Computed values

formula	space group	system	measured	functional	result
Ti$_6$WO$_{12}$	R$\bar{3}$	(10$\bar{1}$1) slab, film thickness 11.3 Å	-	HSE12	electron affinity 3.93 eV
Sr$_3$LaTaAl$_3$O$_{12}$	Amm2	neutral Sr vacancy defect (VSr) (site 1 of 2), 40-atom supercell	-	r2SCAN	density of states within about 0.4 eV of the Fermi level 0.565 states/eV per atom
CaSnO$_3$ (calcium tin oxide)	Pnma	-	band gap 4.4 eV (powder, diffuse reflectance)	HISS+SOC	calculated band gap 5.24 eV
ZrAgAl	Cmcm	(001) slab, film thickness 10.8 Å	-	EAM (force field)	surface energy 1.13 J/m2